Calculated properties

| Compound | Space group | expt. | Theory | Result |
|---|---|---|---|---|
| trigonal AgMoTeO6 | P-31c, no. 163 | - | r²SCAN | electrons per atom (filled shells, Ag 4d) 9.9; band centre from the valence band top (filled shells, Ag 4d) -2.04 eV; electrons per atom (filled shells, Mo 4d) 3.5; band centre from the valence band top (filled shells, Mo 4d) -5.13 eV; electrons per atom (filled shells, Te 5s) 0.8; band centre from the valence band top (filled shells, Te 5s) -10.79 eV |
| rhombohedral La-Pd-Cu-Ga compound LaPd4CuGa2 | R-3m, no. 166 | - | r²SCAN | states at the Fermi level 0.40 per eV per atom |
| monoclinic rubidium potassium chromium oxide (RbKCrO4) | P2_1/m, no. 11 | - | r²SCAN | quadrupole coupling size (K) 3.20 MHz; highest NQR line (K) 1.73 MHz; field gradient Vzz (Cr) 1.40 ×10²¹ V/m²; field gradient's asymmetry (Cr) 0.38; quadrupole coupling size (Cr) 5.09 MHz; highest NQR line (Cr) 2.60 MHz |
| orthorhombic Mg-Au-Al compound Mg6Au2Al | Immm, no. 71 | - | r²SCAN | interband ε2 (3 eV) 5.4; interband ε2 (5 eV) 1.7 |
| hexagonal scandium iron germanide (ScFe3Ge2) | P6_3/mmc, no. 194 | - | r²SCAN | interband ε2 (0.5 eV) 56; interband ε2 (0.75 eV) 39; interband ε2 (1 eV) 28; interband ε2 (1.25 eV) 28; interband ε2 (1.5 eV) 24; interband ε2 (2 eV) 20 |
| monoclinic Nb-Mn-In compound Nb3Mn8In | Cm, no. 8 | - | r²SCAN | mean Bader basin volume (Nb) 16.6 Å³; mean Bader basin volume (Mn) 13.9 Å³; mean Bader basin volume (In) 18.9 Å³ |
| hexagonal strontium copper gold phosphide (Sr2CuAuP2) | P-6m2, no. 187 | - | r²SCAN | absorption of a small sphere in water (400 to 700 nm) 10 μm²/μm³; absorption of a small sphere in water (700 to 1350 nm) 1.4 μm²/μm³ |
| rhombohedral rubidium manganese sulfide (RbMn4S8) | R-3m, no. 166 | - | r²SCAN | states at the Fermi level per eV per atom of its element (Mn 3d) 0.48; states at the Fermi level per eV per atom of its element (S 3p) 0.17 |
| monoclinic Rb-Pt-Bi compound RbPtBi | C2/m, no. 12 | - | r²SCAN+rVV10 | theoretical band gap with spin-orbit coupling 0.00 eV |
| RbNaLa2Br8 | P2/m | - | r²SCAN+rVV10 shifted to the HSE06 gap | onset of direct absorption at 1 per μm 4.85 eV; theoretical onset above band gap 0.09 eV; onset of direct absorption at 10 per μm 5.09 eV; direct absorption at 589 nm 0.00 per μm; efficiency of an ideal solar cell 0.5 μm thick by direct absorption 0.0 % |
| Na5LuMo4O16 | I41/a | - | r²SCAN + SOC | valence spin splitting 0.00 meV; valence spin splitting coefficient α 0.00 eV Å; conduction spin splitting 0.00 meV; conduction spin splitting coefficient α 0.00 eV Å |
| rhombohedral (CH6N3)(BF4) | R3m, no. 160 | size of the birefringence = 0.113 (at 1014 nm, optically negative, refractive indices measured on a crystal wedge) | r²SCAN+rVV10 shifted to the HSE06 gap | refractive index at long wavelengths 1.48; electronic permittivity 2.18; refractive index at 589 nm 1.49; birefringence at long wavelengths 0.138; birefringence at 589 nm 0.145; Abbe number 67 |
| MnIr2Al3 | P4/mmm | - | r²SCAN | shear modulus 109 GPa; Young's modulus 269 GPa; Poisson ratio 0.23; density 10.6 g/cm³; hydrostatic bulk modulus 164 GPa; universal anisotropy index 0.83 |
| orthorhombic Ti2PS10 | P2_12_12, no. 18 | - | r²SCAN+rVV10 shifted to the HSE06 gap | theoretical onset above band gap 0.20 eV; onset of direct absorption at 10 per μm 3.21 eV; direct absorption at 589 nm 4.2 per μm; efficiency of an ideal solar cell 0.5 μm thick by direct absorption 21.6 % |
| C26H20N2S6 | P-1 | - | r²SCAN+rVV10 | electrons per atom (filled shells, S 3p) 4.0; band centre from the valence band top (filled shells, S 3p) -2.89 eV |
| Y4CuTe3 | Cmmm | - | r²SCAN+rVV10 | elastic constant (C44) 15.5 GPa; elastic constant (C55) 58.5 GPa; elastic constant (C66) 20.4 GPa |
| cubic Mg-Zr-Pt-Zn compound MgZrPtZn | F-43m, no. 216 | - | r²SCAN | mean Bader basin volume (Mg) 5.5 Å³; mean Bader basin volume (Zr) 14.2 Å³; mean Bader basin volume (Pt) 30.1 Å³; mean Bader basin volume (Zn) 18.9 Å³ |
| tetragonal BaZn2GeSi | I4mm, no. 107 | - | r²SCAN | absorption of a small sphere in water (400 to 700 nm) 11 μm²/μm³; absorption of a small sphere in water (700 to 1350 nm) 4.7 μm²/μm³ |
| tetragonal titanium palladium phosphide (Ti5Pd4P4) | I4/m, no. 87 | - | r²SCAN | bulk modulus 176 GPa |
| monoclinic Rb3Ho2SbTe6 | C2/m, no. 12 | - | r²SCAN+rVV10 | electron density of states mass 2.5 m_e; effective density of conduction states at 300 K 9.7e+19 per cm³; distance to the next conduction band 0.07 eV; hole mass 1.2 m_e; hole density of states mass 5.1 m_e; effective density of valence states at 300 K 2.9e+20 per cm³ |
| monoclinic Sc-Hf-Pt compound ScHf3Pt4 | Pm, no. 6 | - | r²SCAN | field gradient Vzz (Sc) 2.21 ×10²¹ V/m²; field gradient's asymmetry (Sc) 0.90; quadrupole coupling size (Sc) 11.8 MHz; highest NQR line (Sc) 2.30 MHz |
| monoclinic cobalt titanium telluride (CoTi4Te8) | C2/m, no. 12 | - | r²SCAN+rVV10 | mean Bader basin volume (Co) 12.9 Å³; mean Bader basin volume (Ti) 11.0 Å³; mean Bader basin volume (Te) 33.1 Å³ |
| orthorhombic thallium lead indium fluoride (TlPbInF6) | Imma, no. 74 | - | r²SCAN | field gradient Vzz (Tl) 4.10 ×10²¹ V/m²; field gradient's asymmetry (Tl) 0.27; field gradient Vzz (Pb) -21.9 ×10²¹ V/m²; field gradient's asymmetry (Pb) 0.74; field gradient Vzz (In) 13.7 ×10²¹ V/m²; field gradient's asymmetry (In) 0.08 |
| Na3Al(PO4)2 | C2/m | - | r²SCAN | hole mass (at 18° from [101]) 1.3 m_e; hole mass (along b) 1.5 m_e; hole mass (at 8° from [10−1]) 11 m_e |